First-principles data

SCAN run on monoclinic Li2In2SiSe6 (Cc, no. 9) finished: volume = 25.7 Å³ per atom; vs measured: volume 25.07 Å³/atom (296 K, diffraction)